Simulation summary

hexagonal AuIn (space group P6_3/mmc) was studied in PBEsol, where its electronic density of states near the Fermi level (within about 0.2 eV) equals 0.428 states/eV per atom and its mean magnitude of the group velocity on the Fermi surface equals 9.949 10⁵ m/s. tetragonal Zr5MoSi4 (space group P4/m) was studied in LDA, where its enthalpy of formation equals -0.90 eV atom⁻¹. Within MACE-MPA-0 (machine-learned potential), rhombohedral Ba2HgCu (space group R3m) (remark: without LO-TO splitting) is found to have a top zone-centre optical mode of 107 cm⁻¹. rhombohedral Mg2HgZn2S5 (space group R3m) was studied in PBEsol, where its elastic stiffness coefficient c13 equals 44.44 GPa, its elastic stiffness coefficient c33 equals 116.2 GPa, its elastic stiffness coefficient c44 equals 17.24 GPa, its Hill-averaged Poisson ratio equals 0.351, its aggregate compressional wave velocity VP equals 4.745 km s⁻¹ and its speed of sound (shear waves, polycrystal) equals 2.272 km s⁻¹. cubic TiPtAl2 (space group Fm-3m) was studied in LDA (remark: doubtful: it includes the strain energy of another functional's geometry), where its enthalpy of formation equals -0.60 eV atom⁻¹. monoclinic Sn2Si2Ge (space group Cm) was studied in SevenNet-0 (machine-learned potential), where its mean atomic volume equals 26.8 Å³ per atom. Within SevenNet-0 (machine-learned potential), NaLiO2 (space group P63/mmc) is found to have a Voigt–Reuss–Hill shear modulus of 24.06 GPa, an E_Hill of 61.39 GPa, an elastic stiffness coefficient c11 of 90.27 GPa, an elastic stiffness coefficient c12 of 32.48 GPa, an elastic stiffness coefficient c13 of 26.13 GPa and an elastic stiffness coefficient c33 of 66.79 GPa. orthorhombic ScInZr2N4 (space group Cmmm) was studied in r²SCAN+SOC, where its enthalpy of formation equals -1.41 eV atom⁻¹. trigonal BaSi2 (space group P-3m1) (-1.5% biaxial strain in the (0001) plane) was studied in HSE06, where its electronic density of states near the Fermi level (within about 0.2 eV) equals 0.198 states/eV per atom, its mean magnitude of the group velocity on the Fermi surface equals 6.221 10⁵ m/s, its E(ε) − E(0) equals 5.319 meV per atom and its ⟨σ∥⟩ (tension positive) equals -2.283 GPa. orthorhombic CaAg4P2 (space group Cmmm) (pressurized to 5 GPa) was studied in HSE06, where its calculated bandgap equals 0.00 eV. Within r²SCAN+rVV10, monoclinic Ta4NiIr7 (space group C2/m) is found to have a mean atomic volume of 14.9 Å³ per atom. Within LDA, rhombohedral Ag2TeCl6 (space group R-3) is found to have a wavenumber of the lowest-lying optical phonon at the Brillouin zone centre (negative if imaginary) of 23.60 cm⁻¹. trigonal TiNb2Si2C5 (space group P3m1) was studied in PET-MAD-S 1.6 (machine-learned potential) (remark: without LO-TO splitting), where its top zone-centre optical mode equals 825 cm⁻¹. tetragonal SrRhSi (space group P4/nmm) was studied in SevenNet-0 (machine-learned potential) (remark: doubtful: it relaxed to a cell whose proportions differ from the given one's by over 8%), where its enthalpy of formation equals -0.81 eV atom⁻¹. Within r2SCAN, MgHfZn (space group P4/nmm) is found to have an electronic density of states near the Fermi level (within about 0.2 eV) of 0.513 states/eV per atom, a Drude ħω_p (rms average over x, y and z) of 4.702 eV, an ab-plane unscreened plasma frequency of 5.156 eV, a free-carrier plasma energy in the c direction of 3.626 eV, a directionally averaged resistivity–mean free path product of 13.63 10⁻¹⁶ Ω m² and a bulk resistivity × MFP, basal plane of 11.73 10⁻¹⁶ Ω m². Mg3CdO4 (space group P-43m) was studied in LDA, where its mh* (harmonic average over directions) equals 1.460 m₀. orthorhombic LaAgZn2Al (space group Imm2) was studied in vdW-DF3-opt2 (remark: doubtful: it includes the strain energy of another functional's geometry), where its enthalpy of formation equals -0.35 eV atom⁻¹. Within PBEsol, BAl6Sb3As4 (space group C2/m) (remark: without LO-TO splitting) is found to have a top zone-centre optical mode of 281 cm⁻¹. Within HISS, Pt (space group Fm-3m) (+3% uniaxial strain along [001]) is found to have an electronic density of states near the Fermi level (within about 0.2 eV) of 1.256 states/eV per atom, a mean magnitude of the group velocity on the Fermi surface of 5.426 10⁵ m/s, an E(ε) − E(0) of 1.052 meV per atom and a uniaxial stress (+ tensile, − compressive) of 2.259 GPa. Within vdW-DF2, monoclinic Bi2SSeTe (space group P2_1/m) is found to have a calculated minimum direct band gap of 0.516 eV. HInS2 (space group R3m) was studied in PBEsol, where its enthalpy of formation equals -0.42 eV atom⁻¹. Within LDA, triclinic Hf2Nb3V3S12 (space group P1) (remark: doubtful: it includes the strain energy of another functional's geometry) is found to have an E_mix (ref. HfNb3S6 and HfV3S6, both R-3) of 7.616 meV per atom. AlSiTe3 (space group P-31m) was studied in rVV10, where its calculated minimum direct band gap equals 1.078 eV. rhombohedral CdZn4S2Te3 (space group R3m) was studied in MACE-MPA-0+D3(BJ) (machine-learned potential), where its elastic stiffness coefficient c44 equals 15.16 GPa, its Hill-averaged Poisson ratio equals 0.346, its aggregate compressional wave velocity VP equals 3.793 km s⁻¹, its speed of sound (shear waves, polycrystal) equals 1.840 km s⁻¹ and its θD^el equals 207.9 K. Within HSE06, tetragonal VIr2Zn (space group P4/mmm) is found to have a wavenumber of the lowest-lying optical phonon at the Brillouin zone centre (negative if imaginary) of 73.88 cm⁻¹. cubic FeCo2Ga (space group Fm-3m) (+1.6% isotropic strain within the (001) plane) was studied in PBEsol (remark: without LO-TO splitting), where its top zone-centre optical mode equals 260 cm⁻¹. Within HSE06, rhombohedral In2Al2P3Sb (space group R3m) (-1% isotropic strain within the (11-20) plane) is found to have a calculated minimum direct band gap of 1.185 eV, an E(ε) − E(0) of 2.249 meV per atom and a ⟨σ∥⟩ (tension positive) of -1.443 GPa. Within r2SCAN, SnCSi6 (space group P-42m) is found to have a calculated bandgap of 0.00 eV. tetragonal Zr2AuCd (space group P4mm) was studied in PBEsol, where its directionally averaged resistivity–mean free path product equals 19.70 10⁻¹⁶ Ω m², its bulk resistivity × MFP, basal plane equals 15.55 10⁻¹⁶ Ω m², its ρ0λ along c equals 42.33 10⁻¹⁶ Ω m², its Hill-averaged Poisson ratio equals 0.335, its aggregate compressional wave velocity VP equals 4.225 km s⁻¹ and its speed of sound (shear waves, polycrystal) equals 2.104 km s⁻¹. Measurements on LaSeF (P4/nmm) find a band gap of 2.3 eV (powder, diffuse reflectance). Within DD-r²SCANH+SOC, hexagonal lanthanum fluoride selenide (LaSeF) (space group P-6m2) is found to have a calculated bandgap of 2.53 eV. Within N12-SX, tetragonal Be2ZnHgS4 (space group P-42m) is found to have a mean atomic volume of 18.1 Å³ per atom. Within PBEsol, monoclinic Pb5Se4Te (space group C2/m) (under uniaxial strain of +1.5% in the [001] direction, other dimensions fixed) is found to have a wavenumber of the lowest-lying optical phonon at the Brillouin zone centre (negative if imaginary) of 32.66 cm⁻¹.